DFT results

## VMoS4, iodine-on-sulfur substitution (I_S) (next to 2 Mo and 1 V) in a sheet, 1-in-24 replacement
HISS results
DOS within ~0.4 eV of EF: 0.192 states/eV per atom

## HfTi2Se, (110) film, about 10 Å thick (on the ordered crystal's own axes), with V for the outermost Ti
r2SCAN meta-GGA results
remark: doubtful
WF: 3.60 eV

## SnSr2O2S2 (C2/m), (010) face, 5.7 Å slab
HSE06 hybrid DFT results
calculated minimum direct band gap: 2.531 eV

## RuSrO3 (Imma)
DFT (PBEsol) results
net magnetic moment μ: 0.36 μ_B/atom
lab value: RuSrO3 (orthorhombic distorted perovskite (GdFeO3 type), Pnma): saturation moment per atom 0.28 μB (high-field magnetization)

## AlAuCaSr (Amm2)
r2SCAN meta-GGA results
DOS within ~0.4 eV of EF: 0.731 states/eV per atom

## ZnAuHf4C2 (P-6m2), (11-20) face, 4.9 Å slab
DFT (PBEsol) results
WF: 3.57 eV

## GaInCu2Se4 (I-42m), zinc-on-gallium substitution (Zn_Ga), 1-in-4 replacement
DFT (PBEsol) results
substitution energy: 0.19 eV

## Ta5NbAs3P3 (P3m1), neutral As vacancy (site 2 of 3), 36-atom cell
HSE12s results
DOS within ~0.4 eV of EF: 0.216 states/eV per atom

## FeNi2 (Cmcm), (001) surface, 5.2 Å film
EAM (force field) results
surface energy γ: 1.84 J m⁻²

## TlIO4 (I4_1/a), (100) face, 8.8 Å slab
HISS results
calculated energy band gap: 4.29 eV

## Al2S2ClBr (Cm), neutral S vacancy (site 2 of 2), 36-atom cell
revTPSS results
calculated largest energy gap near the Fermi level: 2.569 eV
calculated E_gap (HOMO-LUMO): 2.569 eV

## Pd8InGa2 (Immm), (001) surface, 6.1 Å film
HSE06 hybrid DFT results
DOS within ~0.2 eV of EF: 0.293 states/eV per atom

## Sn2Ga3FeSc3 (P-62m)
r2SCAN meta-GGA results
DOS within ~0.4 eV of EF: 0.342 states/eV per atom

## HfAuAg (P4/mmm)
MACE-MPA-0 (machine-learned potential) results
formation energy per atom: -0.30 eV/atom

## Sn2TaS4Se2 (C2/m)
mBEEF results
remark: doubtful: it includes the strain energy of another functional's geometry
formation energy per atom: -0.51 eV/atom

## Sn2Si3 (I-4m2), neutral tin-on-silicon antisite (Sn_Si) (site 2 of 3), 30-atom host supercell, Si-rich regime
HSE06 hybrid DFT results
remark: doubtful: it includes the strain energy of another functional's geometry
E_form: -0.40 eV

## TaNb5Ge4 (P4/m)
r2SCAN meta-GGA results
formation energy per atom: -0.48 eV/atom

## Pd5Ca6 (C2/m), gold-on-palladium substitution (Au_Pd) (site 1 of 3), 1-in-15 replacement
DFT-LDA results
DOS within ~0.4 eV of EF: 0.397 states/eV per atom

## Sc2SiSe (R-3m), (11-20) face, 11.3 Å slab
DFT-LDA results
DOS within ~0.2 eV of EF: 0.397 states/eV per atom

## AlGaBP3 (Cm), neutral missing gallium atom (v_Ga) (site 2 of 2), 36-atom supercell, elemental reference states
r2SCAN meta-GGA results
E_form: 4.37 eV

## MoVF6 (R-3)
r2SCAN-L results
maximum site-projected spin moment: 2.523 μ_B

## Zn10Cu2Zr (P-1), gold-on-zinc substitution (Au_Zn) (10-fold site), 1-in-20 replacement
SOGGA results
DOS within ~0.4 eV of EF: 0.317 states/eV per atom

## Pd8Mn (I4/mmm), neutral carbon interstitial defect (C_i), cell size N_atoms = 27
DFT (PBEsol) results
maximum displacement of a host atom from its unrelaxed position: 0.055 Å

## WInO4 (Cmmm), (010) surface, 7.0 Å film
HSEsol results
WF: 4.61 eV

## Rb2InBiBrCl5 (P1)
PET-MAD-S 1.6 (machine-learned potential) results
bulk modulus B: 14 GPa

## Cu2UP2 (P-3m1), (11-20) face, 3.8 Å slab
rev-vdW-DF2+SOC results
WF: 4.03 eV

## LuRbO2 (P6_3/mmc), (11-20) face, 5.1 Å slab
DFT (PBEsol) results
E_vac − E_CBM: 1.41 eV

## Ti2CrCo (P4/mmm), (110) surface, 4.2 Å film
r2SCAN meta-GGA results
WF: 4.05 eV

## CdS (R3m), (11-20) face, 4.1 Å slab
HSEsol results
ionisation energy: 6.69 eV
lab value: CdS (phase not stated): ionisation energy 7.26 eV (photothreshold)

## NiCaO3 (I4/mcm), (100) face, 10.1 Å slab
r2SCAN meta-GGA results
WF: 5.89 eV

## Mn2Fe7Co (P1)
DFT (PBEsol) results
net magnetic moment μ: 1.87 μ_B/atom

## Zn3CdS2Se2 (Amm2)
PET-OMat-S (machine-learned potential) results
bulk modulus B: 57 GPa